hexagonal FeGe(10-11) surface in P6/mmm, no. 191, 10.6 Å slab by HSE12s => computed E_g 0.0 eV [observed: bulk FeGe (hexagonal kagome (CoSn type), P6/mmm): band gap = 0 eV (metallic, no gap)]